U2Cu2As3O (P4/nmm): calculated and measured properties

Lattice constant c: calculated: DFT-PBEsol 17.63 Å | lab: 17.916 Å
Lattice constant a: calculated: DFT-PBEsol 3.854 Å | lab: 3.911 Å